Computed values

crystal & symmetry & theory & remark & volume per atom [Å3/atom] & measured \\
\hline
Cd$_{8}$Te$_{3}$Se$_{4}$S & Cm & HSE & - & 30.8 & - \\
Ag$_{2}$ZnF$_{5}$ & Cmcm & SevenNet-0 (machine-learned potential) & - & 16.6 & - \\
AgCu9 & Cmmm & EAM (force field) & - & 12.4 & - \\
Cu2Ni3Pd2 & Cm & EAM (force field) & - & 12.4 & - \\
Pb2CdSe3 & P-3m1 & HSE & - & 27.1 & - \\
TaAlF$_{5}$ & C2/m & r²SCAN & - & 12.1 & - \\
Li2O & Fm-3m & HSE & - & 7.9 & volume = 8.26 Å³/atom (diffraction) \\
CrWTiHf$_{2}$N$_{5}$ & Imm2 & r²SCAN & doubtful & 10.4 & - \\
CoCrP$_{2}$ & Pmc2$_{1}$ & r²SCAN & - & 11.9 & - \\
IrPt$_{2}$Al$_{4}$ & C2/m & HSE & - & 15.1 & - \\
SrPd$_{2}$GaSi & P4/nmm & r²SCAN & - & 19.2 & - \\
Zr$_{4}$Zn$_{2}$InGa & Cmmm & GGA-PBEsol & - & 18.8 & - \\
Li$_{3}$UO$_{4}$ & I4/mmm & PBEsol+U & - & 10.4 & - \\
Sc$_{2}$As & P4/nmm & GGA-PBEsol & - & 19.3 & - \\
Y$_{2}$Co$_{3}$Rh & R-3m & GGA-PBEsol & not the ground state & 15.2 & - \\
NiAuAgIn$_{2}$ & P3m1 & GGA-PBEsol & - & 18.6 & - \\